DFT results

[r²SCAN] tau-Co23B6: calculated band gap = 0.00 eV
[DD-r2SCANH with spin-orbit coupling] monoclinic In1 Li1 O6 Si2 [C2/c, No. 15]: calculated band gap = 7.74 eV
[HSE06] orthorhombic ordered BaHf0.75Ti0.25O3 [Amm2, No. 38]: calculated band gap = 4.66 eV
[HSE06] cubic silicon dicarbodiimide [Pn-3m, No. 224]: calculated band gap = 5.56 eV
[DD-r2SCANH with spin-orbit coupling] monoclinic Ca2 O8 Pd3 [C2/m, No. 12]: calculated band gap = 2.94 eV
[HSE06] MnIrO4 [Cmmm]: calculated band gap = 0.00 eV
[HSE06] rhombohedral Cd2 Li2 O3 [R-3m, No. 166]: calculated band gap = 2.46 eV
[r2SCANh] rhombohedral O2 Rb1 Tb1 [R-3m, No. 166] (remark: 4f levels left out): calculated band gap = 4.85 eV
[HSE06] cubic aluminum nitride [Fm-3m, No. 225]: calculated band gap = 6.14 eV [measured: AlN (hexagonal): band gap 6.2 eV (300 K, direct)]
[DD-r2SCANH with spin-orbit coupling] NaPtGaO4 [Imma]: calculated band gap = 2.33 eV
[HSE06] cubic Cu1 In5 S8 [F-43m, No. 216]: calculated band gap = 1.08 eV [measured: Cu1 In5 S8 (alloy, Fd-3m): band gap 1.5 eV (optical gap)]
[DD-RSH-CAM with spin-orbit coupling] Cd4TeSeS2 [I-42m]: calculated band gap = 1.87 eV
[r2SCAN+rVV10] monoclinic Ca4 Ge4 In3 [C2/m, No. 12]: calculated band gap = 0.00 eV
[HSE06] orthorhombic Bi1 O4 Sr2 [Pbam, No. 55]: calculated band gap = 0.00 eV
[r2SCAN0] orthorhombic calcium orthogermanate [Pnma, No. 62]: calculated band gap = 6.62 eV
[HSE06] SnSi2O6 [C2/c]: calculated band gap = 5.24 eV